Computed values

With r2SCAN, we obtain for K2InAsI6 in R3, rhombohedral a cell volume per atom of 43.0 Å3/atom.
With r2SCAN, we obtain for RuTiTaO6 in P42nm (-0.5% biaxial strain in the (001) plane) a net magnetic moment μ of 0.11 μB per atom.
Calculations on Zr4N2O5 in I4cm, tetragonal (+2% (110) biaxial strain, out-of-plane dimension fixed) with HSE06 yield a calculated E_g of 3.57 eV.
With PBEsol+D3(BJ), we obtain for LaFBr2 in P63/mmc, hexagonal (remark: doubtful: it relaxed to a cell whose proportions differ from the given one's by over 8%) an enthalpy of formation of -3.20 eV/atom.
Calculations on AgIn4 in R-3m with MACE-MPA-0 (machine-learned potential) yield a Hill shear modulus of 4.93 GPa, a Young's modulus E in the Hill approximation of 14.14 GPa, an elastic modulus C11 of 41.46 GPa, an elastic modulus C12 of 30.06 GPa, an elastic modulus C13 of 34.82 GPa and an elastic modulus C33 of 43.23 GPa.
Experimentally, unstrained Na2O (Fm-3m) has a volume of 14.25 Å³/atom (diffraction). Calculations on Na2O in Fd-3m, cubic ((111) in-plane biaxial strain of -2%) with LDA yield a cell volume per atom of 38.4 Å3/atom.
With TM, we obtain for Ga3BN2Sb2 in Pm, monoclinic an electronic density of states near the Fermi level (within about 0.2 eV) of 0.220 states/eV per atom.
With rVV10, we obtain for C6H14N4O4Se2 in P-1, triclinic (remark: without LO-TO splitting) a highest phonon wavenumber at q = 0 (without LO–TO splitting) of 3434 1/cm.
Calculations on Ti7Te in Fm-3m (at 3 GPa) with HSE06 yield a calculated E_g of 0.00 eV.
With PBEsol, we obtain for ordered CdS0.8Se0.2 in I4/m, tetragonal a reflectivity at 589 nm of 32.15 %, an optical constant n at 589 nm of 3.607, an optical extinction coefficient at a wavelength of 589 nm of 0.199, an optical constant n at 193 nm of 1.442 and an optical extinction coefficient at a wavelength of 193 nm of 2.041.
With PBEsol, we obtain for UHg2 in P6/mmm, hexagonal ((0001) in-plane biaxial strain of +1.2%) an electronic density of states near the Fermi level (within about 0.2 eV) of 1.419 states/eV per atom, a mean Fermi speed of 1.979 10⁵ m/s, a spin polarisation in the vicinity of the Fermi level of 62.64 %, a largest single-site spin moment (m_max) of 2.595 μ_B, a strain energy of 3.578 meV atom⁻¹ and an average in-plane normal stress (+ tensile, − compressive) of 2.226 GPa.
Calculations on Ho2CN2O2 in P-3m1, trigonal (under an applied pressure of 5 GPa) with r2SCAN yield an orientationally averaged effective hole mass (harmonic average) of 2.319 mₑ and a largest single-site spin moment (m_max) of 3.902 μ_B.
Calculations on Hg2SSe in R3m (R3m order with 38% unlike pairs) with r2SCAN yield a cell volume per atom of 27.9 Å3/atom.
With r2SCAN, we obtain for Sr4Zn8SnGeSi6 in I-42m, tetragonal (under an applied pressure of 7.5 GPa) a cell volume per atom of 18.2 Å3/atom.
With r2SCAN, we obtain for rocksalt ScP (remark: without LO-TO splitting) a highest phonon wavenumber at q = 0 (without LO–TO splitting) of 301 1/cm.
With HSEsol, we obtain for CaCuAsF in P4/nmm (on the lattice of SrCuAsF) an electronic density of states near the Fermi level (within about 0.2 eV) of 0.332 states/eV per atom.